Simulation summary

Mg2SeTe in Cm / r²SCAN+rVV10 / gap slope with pressure 85.8 meV/GPa / calculated gap slope with log volume -3.79 eV / calculated least direct gap slope with log volume -3.89 eV / hydrostatic bulk modulus 44.2 GPa
Ca2MgMoO6 in P2_1/c / r2SCAN meta-GGA / gap slope with pressure 11.3 meV/GPa / calculated gap slope with log volume -1.67 eV / calculated least direct gap slope with log volume -0.91 eV / hydrostatic bulk modulus 149 GPa
CrLaO6Sb in Cc / r²SCAN+U / gap slope with pressure -3.8 meV/GPa / calculated gap slope with log volume 0.52 eV / calculated least direct gap slope with log volume 0.50 eV / log moment slope with log volume 0.40 / hydrostatic bulk modulus 139 GPa
VWF6 in R-3 / r²SCAN+U / gap slope with pressure -47.6 meV/GPa / calculated gap slope with log volume 1.10 eV / calculated least direct gap slope with log volume 1.28 eV / log moment slope with log volume 0.00 / hydrostatic bulk modulus 23.1 GPa
DyO4V in I4_1/amd / r2SCAN meta-GGA (remark: 4f levels left out) / gap slope with pressure 7.4 meV/GPa / calculated gap slope with log volume -1.07 eV / calculated least direct gap slope with log volume -1.07 eV / hydrostatic bulk modulus 143 GPa; vs measured: bulk modulus = 140 GPa (from the elastic constants)
YBiTe3 in R3m / r²SCAN+rVV10 / gap slope with pressure -83.5 meV/GPa / calculated gap slope with log volume 2.49 eV / calculated least direct gap slope with log volume 2.14 eV / hydrostatic bulk modulus 29.8 GPa
HgMgTe2 in P3m1 / r²SCAN+rVV10 / gap slope with pressure 68.3 meV/GPa / calculated gap slope with log volume -2.76 eV / calculated least direct gap slope with log volume -2.76 eV / hydrostatic bulk modulus 40.5 GPa
Mg2MoO6Ta in R3 / r²SCAN+U / gap slope with pressure -8.6 meV/GPa / calculated gap slope with log volume 1.58 eV / calculated least direct gap slope with log volume 1.01 eV / log moment slope with log volume 0.13 / hydrostatic bulk modulus 183 GPa
LiYbF4 in I41/a / r2SCAN meta-GGA / gap slope with pressure 1.8 meV/GPa / calculated gap slope with log volume -0.16 eV / calculated least direct gap slope with log volume -0.16 eV / log moment slope with log volume 0.00 / hydrostatic bulk modulus 90.7 GPa
NaZn(OH)3·3H2O in P-1 / r²SCAN+rVV10 / gap slope with pressure 61.4 meV/GPa / calculated gap slope with log volume -1.83 eV / calculated least direct gap slope with log volume -1.86 eV / hydrostatic bulk modulus 29.8 GPa
PrP3O9·3H2O in P-6 / r2SCAN meta-GGA (remark: 4f levels left out) / gap slope with pressure 106 meV/GPa / calculated gap slope with log volume -4.01 eV / calculated least direct gap slope with log volume -4.66 eV / hydrostatic bulk modulus 37.8 GPa
CaO8P2SrV in P-1 / r²SCAN+U / gap slope with pressure 21.9 meV/GPa / calculated gap slope with log volume -1.75 eV / calculated least direct gap slope with log volume -1.81 eV / log moment slope with log volume 0.12 / hydrostatic bulk modulus 80.1 GPa
Sc2Te2S2O13 in P-1 / r2SCAN meta-GGA / gap slope with pressure -48.1 meV/GPa / calculated gap slope with log volume 1.88 eV / calculated least direct gap slope with log volume 1.67 eV / hydrostatic bulk modulus 39.2 GPa
AsO4Ta in Pnna / r2SCAN meta-GGA / gap slope with pressure 38.9 meV/GPa / calculated gap slope with log volume -3.62 eV / calculated least direct gap slope with log volume -4.53 eV / hydrostatic bulk modulus 93.2 GPa
CoO6P2 in C2/c / r²SCAN+U / gap slope with pressure -19.1 meV/GPa / calculated gap slope with log volume 1.29 eV / calculated least direct gap slope with log volume 1.25 eV / log moment slope with log volume 0.01 / hydrostatic bulk modulus 67.9 GPa
C10H10O5Pb in P-1 / r²SCAN+rVV10 / gap slope with pressure -74.1 meV/GPa / calculated gap slope with log volume 1.11 eV / calculated least direct gap slope with log volume 1.40 eV / hydrostatic bulk modulus 14.9 GPa
MoS2Se4Te2W3 in P3m1 / r²SCAN+rVV10 / gap slope with pressure 5.3 meV/GPa / calculated gap slope with log volume -0.20 eV / calculated least direct gap slope with log volume -1.53 eV / hydrostatic bulk modulus 38.2 GPa
C12H16FNO4 in P-1 / r²SCAN+rVV10 / gap slope with pressure -43.3 meV/GPa / calculated gap slope with log volume 0.55 eV / calculated least direct gap slope with log volume 0.55 eV / hydrostatic bulk modulus 12.8 GPa
O3Rb2Te in C2/m / r2SCAN meta-GGA / gap slope with pressure -22.1 meV/GPa / calculated gap slope with log volume 0.50 eV / calculated least direct gap slope with log volume 0.19 eV / hydrostatic bulk modulus 22.5 GPa
C5H10N2O2 in P2_1/c / r²SCAN+rVV10 / gap slope with pressure -55.4 meV/GPa / calculated gap slope with log volume 0.82 eV / calculated least direct gap slope with log volume 0.75 eV / hydrostatic bulk modulus 14.7 GPa
As2CrO8Sr in C2/m / r²SCAN+U / gap slope with pressure 7.6 meV/GPa / calculated gap slope with log volume -0.47 eV / calculated least direct gap slope with log volume -0.45 eV / log moment slope with log volume 0.20 / hydrostatic bulk modulus 61.3 GPa
C2O2Rb in C2/m / r2SCAN meta-GGA / gap slope with pressure -42.4 meV/GPa / calculated gap slope with log volume 0.77 eV / calculated least direct gap slope with log volume 0.43 eV / hydrostatic bulk modulus 18.1 GPa
Ba2SrBN3 in P4/mmm / r2SCAN meta-GGA / gap slope with pressure -39.9 meV/GPa / calculated gap slope with log volume 2.60 eV / calculated least direct gap slope with log volume 2.68 eV / hydrostatic bulk modulus 65.0 GPa
C5H7N3OS2 in P-1 / r²SCAN+rVV10 / gap slope with pressure -132 meV/GPa / calculated gap slope with log volume 1.89 eV / calculated least direct gap slope with log volume 1.86 eV / hydrostatic bulk modulus 14.4 GPa